hafnium germanate (HfGeO4) (#65), (010) slab, 10.0 Å thick by PET-OMAD-S (machine-learned potential) -> surface energy 1.40 J/m²
ordered Cd0.2Hg0.2Zn0.6S(11-20) surface (#160), 7.8 Å thick by DFT (PBE) -> electron affinity χ 4.17 eV
niobium tungsten selenide NbWSe4 (#187), Sb_Se (next to 3 Nb), substitution level 1/16 by PBE+D3(BJ) -> unit-cell parameter a 3.310 angstrom, lattice parameter c 13.01 angstrom, mean distance between the dopant and its 3 nearest neighbours 2.919 angstrom, volume change per atom 0.420 %
barium lanthanum ruthenium oxide Ba2LaRuO6 (#148) by DFT (PBE) -> maximum local spin moment 1.903 μ_B [experiment: Ba2LaRuO6 (P-1): ordered moment = 1.96 μB (powder, for Ru, neutron diffraction)]
CZTSe (Cu2ZnSnSe4) (#121), S_Se, substitution level 1/16 by DFT (PBEsol) -> unit-cell parameter a 5.654 angstrom, lattice parameter c 11.27 angstrom, mean distance between the dopant and its 4 nearest neighbours 2.341 angstrom, volume change per atom -0.928 %
ordered In0.5Ga0.5S0.25Se0.75 (#156) by PBEsol+D3 (remark: doubtful: it includes the strain energy of another functional's geometry) -> formation energy from the elements -0.56 eV atom⁻¹
indium gallium aluminum nitride In2GaAl3N6 (#156), Ge_N (site 6 of 6), substitution level 1/18 by r2SCAN+D3(BJ)-ATM -> total spin magnetic moment of the cell 1 μ_B, maximum local spin moment 0.209 μ_B
Al-Cd compound Al2Cd (#139), (100) slab, 7.6 Å thick by DFT (PBE) -> E_vac − E_F 4.02 eV
PdPTe (Cm), neutral Te-on-Pd antisite, 24-atom cell by DFT-LDA -> mean radial shift ⟨Δr⟩ of the defect's first neighbours (negative if inward) 0.272 angstrom, maximum atomic displacement in the host lattice 0.779 angstrom
I4 Mo2 P4 Re1 W1 (#6) by optB86b-vdW -> volume 22.0 Å^3/atom
titanium trichloride (TiCl3), sheet by DFT (PBE) -> ionization potential (IP) 5.22 eV
1T-tantalum disulfide, sheet, 1L by DFT-LDA -> cleaving energy 0.31 J/m²
ZrSiC2 (P63mc) by PET-OMAD-S (machine-learned potential) -> volume 13.2 Å^3/atom
Se1 Te1 Ti1 (#187), P_Te, substitution level 1/8 by MACE-MPA-0 (machine-learned potential) (remark: doubtful: it includes the strain energy of another functional's geometry) -> energy of substitution 0.12 eV
As2 In3 P1(11-20) surface (#156), 6.4 Å thick by DFT (PBEsol) -> surface energy 0.62 J/m²
β-silicon nitride(0001) surface, 4.4 Å thick by PBE+D3(BJ) -> calculated band gap 1.36 eV [experiment: bulk Si3N4 (amorphous): band gap = 5.0 eV (298 K)]
Pt1 S2 Se2 Sn1 (#6), sheet, 2-layer by PBE+D3(BJ) (remark: doubtful) -> electron effective mass 1.04 m_0
Ge2 Si2 Ti1 W1(110) surface (#22), 4.1 Å thick by DFT (PBE) -> E_vac − E_F 4.21 eV
CuPt-type In0.5Ga0.5As(11-20) surface, 6.3 Å thick by DFT (PBE) -> electron affinity χ 4.52 eV
B2 Ca1 Li4 O6 (#58) by MACE-MPA-0+D3(BJ) (machine-learned potential) -> formation energy from the elements -2.66 eV atom⁻¹
C1 O1 Sc2(11-20) surface (#187), 3.8 Å thick by DFT (PBEsol) -> ionization potential (IP) 2.85 eV
calcium fluoride (CaF2) (#225), neutral F_i, simulation box of 24 atoms by PW91 -> total spin magnetic moment of the cell 1 μ_B, maximum local spin moment 0.446 μ_B
Bi2Te2S, neutral Te vacancy in a sheet, 35-atom cell by HSEsol -> calculated width of the largest electronic gap close to E_F 1.161 eV, calculated HOMO-LUMO energy gap ΔE_HL 1.161 eV
S1 Se1 W1 (#164), sheet, 1L by PET-MAD-S 1.6+D3(BJ) (machine-learned potential) -> cleaving energy 0.46 J/m²
Fe-Pt-Ni compound FePtNi6 (#225), Co_Fe, substitution level 1/4 by AM05 (remark: doubtful: it includes the strain energy of another functional's geometry) -> energy of substitution 0.40 eV
Cd2Zn4S5Se (P3m1), Cu substituting for Cd (next to 1 S and 3 Se), 1 in 6 by DFT (PBEsol) -> energy of substitution 0.60 eV
3R-niobium disulfide, sheet, 5-layer by r2SCAN+D3(BJ) -> mean nearest-neighbor separation 2.472 angstrom, thickness excluding van der Waals radii 27.39 angstrom, average interlayer spacing 6.071 angstrom
ordered InSe0.5S0.5 (#160), sheet, 1L by PBE+D3(BJ) -> calculated smallest direct gap 1.810 eV
Co-Pt-Cu compound CoPtCu6 (#123), neutral Cu_Pt, simulation box of 32 atoms by r2SCAN meta-GGA -> total spin magnetic moment of the cell 7.236 μ_B, maximum local spin moment 1.860 μ_B
Al1 As1 Ga1 In1 Sb2 (#5) by MACE-MPA-0 (machine-learned potential) -> longitudinal sound speed in the polycrystalline material 4.028 km s⁻¹, polycrystalline shear wave velocity 2.179 km s⁻¹, θ_D from the mean sound velocity 234.0 K
B1 lead sulfide(001) surface, 9.0 Å thick by r2SCAN meta-GGA -> calculated smallest direct gap 1.259 eV [experiment: bulk PbS (rocksalt, Fm-3m): smallest direct gap = 0.41 eV (300 K, direct)]
Cd2Zn8Te3S3Se4 (Pm) by HSE06@PBE -> calculated band gap 1.58 eV